Calculated properties

Formula & Space group & Case & measured & Functional & Remark & Result \\
\hline
CdTe & - & +3.6% equibiaxial strain in (001) & unstrained CdTe (F-43m): hole mass 0.72 mₑ (of the heavy hole), shear modulus 14.2 GPa; unstrained CdTe (cubic, F-43m): Young's modulus 36.52 GPa & DFT-PBEsol & - & hole mass (harmonic mean over directions) 0.103 m_e; shear modulus (Hill average) 13.93 GPa; Young's modulus (Hill average) 37.15 GPa; energy relative to the unstrained cell 10.28 meV/atom; mean in-plane stress, positive in tension 1.313 GPa \\
half-Heusler TiCoSb & - & -1.2% equibiaxial strain in (001) & unstrained TiCoSb (half-Heusler C1b, F-43m): hole mass 0.59 m_e (single crystal, light holes, ARPES) & DFT-PBEsol & - & hole mass (harmonic mean over directions) 0.763 m_e; energy relative to the unstrained cell 5.082 meV/atom; mean in-plane stress, positive in tension -3.998 GPa \\
Nowotny–Juza LiMgAs & - & - & - & DFT (LDA) & - & hole mass (harmonic mean over directions) 0.281 m_e \\
TiNiGe half-Heusler & - & external pressure of 12 GPa & - & DFT (LDA) & doubtful & hole mass (harmonic mean over directions) 0.887 m_e \\
ZnTe & - & biaxially strained by -1.5% in the (110) plane, cell otherwise fixed & unstrained ZnTe (zincblende, F-43m): hole mass 0.65 m_e & rSCAN & - & hole mass (harmonic mean over directions) 0.230 m_e; energy relative to the unstrained cell 5.820 meV/atom; mean in-plane stress, positive in tension -1.956 GPa \\
zinc-blende CdSe & F-43m & +1% biaxial strain in the (001) plane & unstrained CdSe (P63mc): hole mass 0.6 m_e & RPBE & - & hole mass (harmonic mean over directions) 0.158 m_e; energy relative to the unstrained cell 0.633 meV/atom; mean in-plane stress, positive in tension 0.398 GPa \\
ordered Mg₀.₅Zn₀.₅Se & Cm & - & - & DFT-PBEsol & - & hole mass (harmonic mean over directions) 0.365 m_e; shear modulus (Hill average) 19.26 GPa; Young's modulus (Hill average) 51.78 GPa; highest zone-centre vibration of the computed cell 306.8 cm⁻¹; energy of mixing from ZnSe and MgSe in the P63mc structure 15.99 meV/atom; Poisson's ratio (Hill average) 0.344 \\
cubic Rb₂S & - & external pressure of 4 GPa & - & r2SCAN+rVV10 & - & hole mass (harmonic mean over directions) 2.192 m_e \\
α-AlH₃ & - & external pressure of 20 GPa & - & LDA (VWN) & - & hole mass (harmonic mean over directions) 0.584 m_e \\
ZnO & - & +3.6% equibiaxial strain in (0001) & unstrained ZnO (wurtzite, P63mc): hole mass 0.59 m_e (single value) & WC & - & hole mass (harmonic mean over directions) 0.384 m_e; energy relative to the unstrained cell 17.80 meV/atom; mean in-plane stress, positive in tension 6.379 GPa \\
InP & - & -2.25% uniaxial strain parallel to [001] & unstrained InP (F-43m): hole mass 0.64 m_e (density-of-states) & revPBE & - & hole mass (harmonic mean over directions) 0.079 m_e; energy relative to the unstrained cell 2.268 meV/atom; uniaxial stress, positive in tension -1.154 GPa \\
GaAl₂P₂As & P3m1 & +3% equibiaxial strain in (0001) & - & PBEsol+D3(BJ) & - & hole mass (harmonic mean over directions) 0.255 m_e; energy relative to the unstrained cell 20.52 meV/atom; mean in-plane stress, positive in tension 5.056 GPa \\
AlN & - & external pressure of 4.5 GPa & - & DFT-PBE & - & hole mass (harmonic mean over directions) 0.663 m_e \\
Nowotny–Juza LiZnP & - & - & - & DFT-r2SCAN & - & hole mass (harmonic mean over directions) 0.245 m_e \\
cubic BN & - & +1% equibiaxial strain in (111) & - & WC & - & hole mass (harmonic mean over directions) 0.525 m_e \\
Li₈PbO₆ & R3̄ & - & - & DFT (LDA) & doubtful & hole mass (harmonic mean over directions) 1.473 m_e \\